First-principles data

We ran r²SCAN on TiV$_{6}$Sn$_{6}$ (P6/mmm, hexagonal) and found that its on-site magnetic moment m_Ti is -0.65 μ_B.

When Rb$_{4}$PuO$_{5}$ (I4/m, tetragonal) is calculated with r²SCAN, the on-site magnetic moment m_Pu is 2.02 μ_B.

We ran r²SCAN on U$_{2}$N$_{2}$Te (I4/mmm, tetragonal) and found that its on-site magnetic moment m_U is 1.62 μ_B, its on-site magnetic moment m_N is -0.14 μ_B and its on-site magnetic moment m_Te is -0.06 μ_B.

We ran r²SCAN on ScPuNSe2 (P4/nmm) and found that its on-site magnetic moment m_Pu is 3.59 μ_B and its on-site magnetic moment m_N is -0.27 μ_B.

When spinel iron chromium sulfide (Fd$\bar{3}$m, cubic) is calculated with r²SCAN, the on-site magnetic moment m_Fe is -3.26 μ_B, the on-site magnetic moment m_Cr is 2.71 μ_B and the on-site magnetic moment m_S is -0.10 μ_B. In experiments on it, the ordered moment is 3.69 μB (for Fe, at 4 K, by neutron diffraction, on a powder) and the ordered moment is 2.64 μB (for Cr, at 4 K, by neutron diffraction, on a powder).

We ran r²SCAN on Na3MnH6 (Fm-3m) and found that its on-site magnetic moment m_Mn is 1.55 μ_B.

When Rb$_{4}$CmF$_{10}$ (P$\bar{1}$, triclinic) is calculated with r²SCAN, the μ$_{Cm}$ is 5.02 μ_B.

We ran r2SCAN+rVV10 on Cu(O$_{2}$)F$_{2}$ (C2/m, monoclinic) and found that its on-site magnetic moment m_Cu is 0.77 μ_B and its on-site magnetic moment m_F is 0.12 μ_B.